Computed values

- Ba2UCuO6 (I4/m, #87): PBEsol net moment 0.1 μB/atom
- V3Mn5Co3Zn (P3m1, #156): PBEsol net moment 0.1 μB/atom
- Mn3CoFe6Ni6 (I4mm, #107), +3% strain along the [001] axis, no transverse cell relaxation: r2SCAN net moment 2.1 μB/atom
- ZnMoCl6 (R-3, #148): r2SCAN net moment 0.2 μB/atom
- 2H-CsNiF3, ferromagnetic configuration: r2SCAN net moment 0.4 μB/atom; vs lab value: CsNiF3 (phase not stated): saturation moment per atom 0.12 μB (4.2 K, not the form ordering near 2.7 K)
- CaLa2RhO6 (R-3), -1.5% biaxial strain in the (0001) plane: r2SCAN net moment 0.1 μB/atom
- UPSe (P4/nmm, #129): r2SCAN net moment 0.8 μB/atom; vs lab value: UPSe (I4/mmm): saturation moment per atom 0.3433 μB (5 K, spontaneous moment from easy-axis magnetisation)
- Ni3PtCu (R3m), at 2.5 GPa: PBEsol net moment 0.4 μB/atom
- Re3Fe (P6_3/mmc, #194): PBEsol (remark: doubtful) net moment 0.1 μB/atom
- MnInAsSe (R3m, #160): TASK (remark: not the ground state) net moment 1.2 μB/atom
- UAu2Si2 (P4/nmm, #129): rVV10 (remark: not the ground state) net moment 0.5 μB/atom
- CoPtAgCu (Pmm2, #25): PBEsol net moment 0.5 μB/atom
- Co3PtPdNi7 (Pmmm, #47): PBEsol net moment 0.9 μB/atom
- KLiMnCl6 (P312, #149): SCAN+rVV10 net moment 0.3 μB/atom
- FeZnPb2O6 (R3, #146): vdW-DF-cx net moment 0.4 μB/atom
- Fe4Ge (I4/m, #87), parallel spin configuration: r2SCAN net moment 2.1 μB/atom